First-principles data

At the r2SCAN+rVV10 level, CsFeH₆MgRb (P3m1) shows an energy of formation of -0.31 eV per atom.

Experimentally, Ti (P63/mmc) has a volume of 17.66 Å³/atom (diffraction). At the MEAM (force field) level, α-titanium (P6₃/mmc) shows a volume of 17.6 Å³ per atom.

At the DFT-LDA level, a neutral Cl vacancy in Br₄Cl₂PdRb₂ (I4/mmm) (36-atom cell, from the pure elements) (remark: doubtful: it includes the strain energy of another functional's geometry) shows a defect formation energy of 1.56 eV.

According to DFT-LDA, the (010) surface of NiTi₂ (Cmcm) (8.6 Å film) (remark: doubtful: it includes the strain energy of another functional's geometry) has a surface energy of 2.49 J/m².

At the DFT (PBEsol) level, the (110) surface of Ti2MnFe (P4/mmm) (4.1 Å film) shows a density of states within about 0.2 eV of the Fermi level of 1.278 states/eV per atom, a spin polarisation near the Fermi level of -37.04 % and a largest spin moment on one atom of 1.948 μB.

According to r2SCAN meta-GGA, a neutral Hf vacancy in Ag₂CsHfRbSe₄ (P2) (36-atom cell) has a net spin moment of the cell of 2 μB and a largest spin moment on one atom of 0.320 μB.

At the OFR2 level, a neutral H interstitial in Ag₂La₄O (I4/mmm) (35-atom cell) shows a density of states within about 0.4 eV of the Fermi level of 0.860 states/eV per atom.

According to LAK, AlAs₂HfZr₅ (Amm2) has a density of states within about 0.4 eV of the Fermi level of 0.373 states/eV per atom.

Experimentally, MgTe (zincblende, F-43m) has a band gap of 3.4 eV (direct, low temperature). At the HSE06+D3(BJ) level, magnesium telluride (R3̄m) shows a computed widest gap near the Fermi level of 2.482 eV and a computed gap between filled and empty levels of 2.482 eV.

At the r2SCAN meta-GGA level, a neutral Mg vacancy in Ga₃MgY₄ (P4/mmm) (32-atom cell) shows a mean outward shift of the defect site's first shell of neighbours of -0.118 Å and a largest shift of a host atom of 0.118 Å.

According to HSE06+D3(BJ), a sheet of PuBr3 (Cmcm) (1 layer) has a largest spin moment on one atom of 4.811 μB.

At the r2SCAN meta-GGA level, the (001) surface of Fe₂Pt (I4₁/amd) (11.3 Å film) shows a computed band gap of 0.00 eV.